Crystal  Symmetry  System  expt.  Theory  Remark  V/N [Å³/atom]
beryllium magnesium zinc telluride (BeMgZnTe₃)  No. 156  -  -  DFT (PBE)  -  29
rock-salt PbTe  Fm-3m  -  volume 33.73 Å³/atom (diffraction)  LAK  -  38
hexagonal MoP  -  at 4 GPa  MoP (P-6m2) at ambient pressure: volume 14.35 Å³/atom (diffraction)  PET-OMAD-S (machine-learned potential)  -  14
BeCdSSe  No. 156  -1.5% biaxial strain in the (0001) plane  -  MACE-MPA-0 (machine-learned potential)  -  21
CsCl-type CoAl  -  at 9 GPa  -  PET-OMAD-S (machine-learned potential)  -  11
Ag  Fm-3m  at 3 GPa  Ag (Fm-3m) at ambient pressure: volume 17.06 Å³/atom (diffraction)  DFT (r2SCAN)  -  17
D022 TiAl3  I4/mmm  at 3 GPa  -  EAM (force field)  doubtful: it relaxed to a cell whose proportions differ from the given one's by over 8%  16
Ta  No. 229  -  volume 18.06 Å³/atom (diffraction)  SevenNet-0 (machine-learned potential)  -  18
WTaGe₂Si₂  No. 123  -  -  DFT (r2SCAN)  -  15
magnesium silicide (Mg₂Si)  No. 225  +3% uniaxial strain along [001]  unstrained Mg2Si (Fm-3m): volume 21.34 Å³/atom (diffraction)  PW91  -  22
TaW2Nb  F-43m  -  -  DFT (PBEsol)  -  16
sodium hydride (NaH)  No. 225  -  volume 14.53 Å³/atom (diffraction)  DFT (PBE)  -  14
scandium aluminum nitride (ScAlN₂)  No. 166  -  -  DFT (PBEsol)  -  10
2H-GaSb  -  -  -  PET-OMAD-S (machine-learned potential)  -  28
HfZrCSi  No. 123  -  -  DFT-LDA  -  15
rock-salt NbC  No. 225  +1.6% biaxial strain in the (001) plane  unstrained NbC (Fm-3m): volume 11.16 Å³/atom (diffraction)  PET-OMat-S (machine-learned potential)  -  12